DFT results

According to GFN1-xTB (tight binding), NaCdC₁₂ [P6/mmm] (remark: without LO-TO splitting) has a highest zone-center phonon of 1427 cm⁻¹.
According to MACE-MPA-0 (machine-learned potential), Pb₂Sn₃C₅ [C2] (remark: without LO-TO splitting) has a highest zone-center phonon of 473 cm⁻¹.
At the PBEsol level, CsNaNiF₆ [F4̄3m] (remark: without LO-TO splitting) shows a highest zone-center phonon of 634 cm⁻¹.
According to MACE-MPA-0 (machine-learned potential), BaCaNb₂O₆ [Imm2] (remark: without LO-TO splitting) has a highest zone-center phonon of 625 cm⁻¹.
At the PBE level, an isolated sheet of ScAsSe₂Te (remark: doubtful: differences from other cells or methods may come from unequal k-meshes, smearings or other settings; without LO-TO splitting) shows a highest zone-center phonon of 253 cm⁻¹.
According to PET-OMat-S (machine-learned potential), FeCoPt [P3m1] (remark: without LO-TO splitting) has a highest zone-center phonon of 255 cm⁻¹.
At the PBE+D3(BJ) level, InTe [Fm-3m] (at 2 GPa) (remark: without LO-TO splitting) shows a highest zone-center phonon of 102 cm⁻¹.
At the r2SCAN level, BaCaZr₂O₆ [Amm2] (remark: without LO-TO splitting) shows a highest zone-center phonon of 772 cm⁻¹.
At the PET-OMAD-S (machine-learned potential) level, ZnSiN₂ [P3m1] (remark: without LO-TO splitting) shows a highest zone-center phonon of 1003 cm⁻¹.
According to PBE+D3(BJ), CuAsPCl [P3m1] (remark: without LO-TO splitting) has a highest zone-center phonon of 362 cm⁻¹.
According to PBE, LiNO₃ [R3̄c] (remark: without LO-TO splitting) has a highest zone-center phonon of 1367 cm⁻¹. As measured, LiNO3 (R-3c) has a highest zone-centre phonon of 1385 cm⁻¹ (single crystal, polarized Raman spectroscopy).
At the SevenNet-l3i5+D3(BJ) (machine-learned potential) level, WMoS2Se2 [P3m1] (remark: without LO-TO splitting) shows a highest zone-center phonon of 422 cm⁻¹.